sphalerite zinc telluride, aluminum on the zinc site (Al_Zn), 1/16 substitution / DFT-PBEsol / computed widest gap near the Fermi level: 0.983 eV / computed gap between filled and empty levels: 0.000 eV [observed: undoped ZnTe (F-43m): band gap 2.26 eV]
Ga4MgO8Zn in F-43m, neutral zinc-on-gallium antisite defect (Zn_Ga), supercell size: 28 atoms, reference: pure elements / DFT-PBE / formation energy: 2.85 eV